DFT results

Ir3PdNi4 in Pmm2 / hybrid DFT (HSE06) / DOS within ~0.2 eV of EF: 0.801 states/eV per atom
TaCo3Si5 in I-4m2 / DFT (r2SCAN) / DOS within ~0.2 eV of EF: 0.285 states/eV per atom / Hill shear modulus: 92.87 GPa / VRH Young's modulus: 240.8 GPa / C11: 335.9 GPa / C12: 111.1 GPa / C13: 145.9 GPa
ScNi₄Co in F4̄3m, cubic / PBEsol+SOC / DOS within ~0.2 eV of EF: 1.588 states/eV per atom / highest spin moment of any atom: 1.721 Bohr magnetons / maximum magnitude of the site-projected orbital moment: 0.159 Bohr magnetons
TiIr5 in F-43m, on the lattice of TiCo5 / DFT (LDA) / DOS within ~0.2 eV of EF: 0.870 states/eV per atom
rock-salt scandium nitride / DFT (PBEsol) / DOS within ~0.2 eV of EF: 0.031 states/eV per atom
TiNb₂Ge₂ in P4/mbm, tetragonal, at the lattice parameters of TiNb₂Si₂ / MS-B86bl / DOS within ~0.2 eV of EF: 0.298 states/eV per atom
rock-salt neptunium monoselenide / TASK / DOS within ~0.2 eV of EF: 1.898 states/eV per atom / Fermi-surface average of vF: 1.291 10⁵ m/s / spin polarization around the Fermi energy: 87.63 % / highest spin moment of any atom: 4.321 Bohr magnetons [lab value: ordered moment = 1.3 μB (for Np)]
La2NiPdZn in Imm2 / hybrid DFT (HSE06) / DOS within ~0.2 eV of EF: 0.528 states/eV per atom
Sr₂Fe₂BiPN in Cm, monoclinic / hybrid DFT (HSE06) / DOS within ~0.2 eV of EF: 0.152 states/eV per atom / spin polarization around the Fermi energy: 36.06 % / highest spin moment of any atom: 2.920 Bohr magnetons
Sr₃Al₂In₄ in C2/m, monoclinic / DFT (LDA) / DOS within ~0.2 eV of EF: 0.396 states/eV per atom
PtPdNi₂SiGe₃ in Pm, monoclinic, uniaxial strain ε = -1.6% along [001] / DFT (r2SCAN) / DOS within ~0.2 eV of EF: 0.298 states/eV per atom / strain energy Es: 1.748 meV atom⁻¹ / stress along the uniaxial loading direction (positive for tension): -2.436 GPa
Ga₄AlN₂As₃ in R3m, rhombohedral / r2SCAN+D4 / DOS within ~0.2 eV of EF: 0.063 states/eV per atom
IrCu₅ in Cmmm, orthorhombic, at the lattice parameters of IrNi₅ / DFT (PBEsol) / DOS within ~0.2 eV of EF: 0.489 states/eV per atom
molybdenum sesquisulfide in P2₁/m, monoclinic, +1.5% (001) biaxial strain / DFT (PBEsol) (remark: doubtful: the average over energy may be far from the value at the Fermi level itself, and can even change the other way) / DOS within ~0.2 eV of EF: 0.417 states/eV per atom
LaCo in P6₃/mmc, hexagonal, -0.5% (0001) biaxial strain / DFT (LDA) / DOS within ~0.2 eV of EF: 0.778 states/eV per atom / Fermi-surface average of vF: 3.400 10⁵ m/s / spin polarization around the Fermi energy: -11.16 % / highest spin moment of any atom: 0.571 Bohr magnetons / strain energy Es: -13.28 meV atom⁻¹ / mean in-plane normal stress in the tension-positive convention: -0.578 GPa
HfTaF₆ in Fm3̄m, cubic / WC (remark: doubtful: a missing or small moment may come from starting with too little spin, or none) / DOS within ~0.2 eV of EF: 0.933 states/eV per atom
Cr₆N in P3̄1m, trigonal / DFT (PBEsol) / DOS within ~0.2 eV of EF: 1.136 states/eV per atom
Ti₆C in P3̄1m, trigonal / DFT (r2SCAN) / DOS within ~0.2 eV of EF: 0.744 states/eV per atom
Zr₂RuGe₂ in P4/mbm, tetragonal / HSEsol / DOS within ~0.2 eV of EF: 0.229 states/eV per atom
Cu₂SnTe₃ in Imm2, orthorhombic, pressurized to 2 GPa / DFT (r2SCAN) / DOS within ~0.2 eV of EF: 0.080 states/eV per atom / Hill shear modulus: 23.57 GPa / VRH Young's modulus: 62.67 GPa / Poisson's ratio (Hill): 0.329 / longitudinal sound velocity vl (polycrystalline): 3.839 km/s / polycrystalline transverse sound velocity: 1.937 km/s
Hf₃Ru₄Zn in R3̄m, rhombohedral, +1% (0001) biaxial strain / AM05 / DOS within ~0.2 eV of EF: 0.505 states/eV per atom
La₄PdAg₃ in Pmm2, orthorhombic, -0.75% (001) biaxial strain / HISS+SOC / DOS within ~0.2 eV of EF: 0.720 states/eV per atom / strain energy Es: 0.444 meV atom⁻¹ / mean in-plane normal stress in the tension-positive convention: -0.362 GPa
PdO2F in C2221, +3% biaxial strain in the (010) plane, other dimensions held / DFT (LDA) / DOS within ~0.2 eV of EF: 0.533 states/eV per atom
U₃Si₂Ge₂ in I4/mmm, tetragonal / hybrid DFT (HSE06) / DOS within ~0.2 eV of EF: 0.707 states/eV per atom
CdHgO₂ in P4/nmm, tetragonal / hybrid DFT (HSE06) / DOS within ~0.2 eV of EF: 0.068 states/eV per atom
MgPt₅Pd₂ in I4/mmm, tetragonal / DFT (r2SCAN) / DOS within ~0.2 eV of EF: 0.945 states/eV per atom
Y₂TiIrSi₂ in P4̄m2, tetragonal / DFT (r2SCAN) (remark: doubtful) / DOS within ~0.2 eV of EF: 0.448 states/eV per atom
Sr₄Sn₃Si in Pmm2, orthorhombic, at the lattice parameters of Sr₄Ga₃Si / DFT (r2SCAN) / DOS within ~0.2 eV of EF: 0.381 states/eV per atom
Sr3Zn in P4/mmm, +3% biaxial strain in the (001) plane / hybrid DFT (HSE06) / DOS within ~0.2 eV of EF: 0.646 states/eV per atom / Fermi-surface average of vF: 5.240 10⁵ m/s
Nb₂CoAl₃ in Cmmm, orthorhombic / PBEsol+SOC / DOS within ~0.2 eV of EF: 0.699 states/eV per atom / highest spin moment of any atom: 0.711 Bohr magnetons / maximum magnitude of the site-projected orbital moment: 0.058 Bohr magnetons
Nb₅Te₂ in I4/mmm, tetragonal / mBEEF / DOS within ~0.2 eV of EF: 0.832 states/eV per atom
Zr8V in I4/mmm, +3% biaxial strain in the (001) plane, other dimensions held / DFT (PBEsol) / DOS within ~0.2 eV of EF: 1.568 states/eV per atom / mean in-plane normal stress in the tension-positive convention: 5.757 GPa